Simulation summary

At the HSE level, a sheet of Hf2 Se6 Ti1 shows an IP of 6.0 eV.

At the r²SCAN level, Bi substituting for Au in Ba2AuS3 (space group C2/m) (1 in 5) shows a substitution energy E_sub of 0.4 eV.

At the HSE level, CuInS2 (space group Pnma) shows a theoretical bandgap of 1.4 eV. Measurements on CuInS2 (phase not stated) find a band gap of 1.45 eV (photocathode material).

According to HSE, a neutral Y monovacancy (VY) in tetragonal Cu1 In5 Y1 (space group P4/mmm) (28-atom cell, from the pure elements) (remark: doubtful: it includes the strain energy of another functional's geometry) has a formation energy of 2.2 eV.

At the r²SCAN level, Ta incorporated on the Zr sublattice (TaZr) in tetragonal Fe2 In1 Zr2 (space group P4/mbm) (1 in 12) shows a substitution energy E_sub of 0.8 eV.

At the rMS-RPBEl level, a neutral P monovacancy (VP) (8-fold site) in tetragonal P2 Pa1 (space group P4/nmm) (24-atom cell, P-rich) (remark: doubtful: it includes the strain energy of another functional's geometry) shows a formation energy of 1.6 eV.

At the optB86b-vdW level, orthorhombic Bi1 In2 Pd8 (space group Cmmm) shows an electronic density of states near the Fermi level (within about 0.4 eV) of 0.477 states/eV per atom.

According to HSE, Bi incorporated on the Sn sublattice (BiSn) in rhombohedral Pt2 Sn3 (space group R-3c) (1 in 18) has an electronic density of states near the Fermi level (within about 0.4 eV) of 0.311 states/eV per atom.

According to r²SCAN, fluorite-type RaF2 has an incompressibility of 55 GPa.

According to GGA-PBEsol, orthorhombic Li3 P1 Te4 (space group Pmn21) has a ΔH_f of -0.4 eV atom⁻¹.

At the HSE level, Ni substituting for Zn in LaZnC (space group C2/m) (1 in 8) (remark: doubtful: it includes the strain energy of another functional's geometry) shows a substitution energy E_sub of 0.4 eV.

At the HSE level, an eta-UO3(100) slab (13.0 Å film) shows a theoretical lowest direct bandgap of 3.699 eV. When bulk UO3 (P21) is measured, the band gap is 2.17 eV (experimental value quoted from Idriss).